hexagonal Ga2SSe (space group P-6m2), point defect P(S), 1 in 8 by DFT-LDA (remark: doubtful) => total spin magnetic moment of the cell 0.204 Bohr magnetons, largest single-site spin moment (m_max) 0.018 Bohr magnetons
galena (PbS) (space group Fm-3m), (110) surface, 12.5 Å film by PW91 => valence band maximum below the vacuum level 4.56 eV; vs experimental value: PbS (Fm-3m): ionisation energy = 5 eV (photoemission threshold)
SiTe2, neutral Si vacancy in a sheet, 36-atom cell by GGA-PBE => E_vac − EF 4.90 eV
corundum (Al2O3), (0001) slab, 6.6 Å film by GGA-PBE => valence band maximum below the vacuum level 6.84 eV
rhombohedral Ga2SeTe (space group R3m), ultrathin sheet, 4 layers by HSE06@PBE => computed band gap 0.80 eV; vs experimental value: GaTe0.5Se0.5 (alloy, monoclinic, C2/m): band gap = 1.8 eV (nanostructure, photoluminescence)
monoclinic As3K5Sn (space group P2_1/c), neutral point defect V(As) (6-fold site), 36-atom cell by HSE => computed energy gap between occupied and unoccupied states 0.500 eV, total spin magnetic moment of the cell 1 Bohr magnetons, largest single-site spin moment (m_max) 0.112 Bohr magnetons
trigonal AlAs3Ga2In3N3 (space group P3m1) by DFT-LDA => DOS near EF (about ±0.4 eV) 0.134 states/eV per atom
monoclinic In2SSe (space group Pm), point defect Sb(S) (site 2 of 2), 1 in 8 by r2SCAN+D3(BJ) => energy of substitution 2.20 eV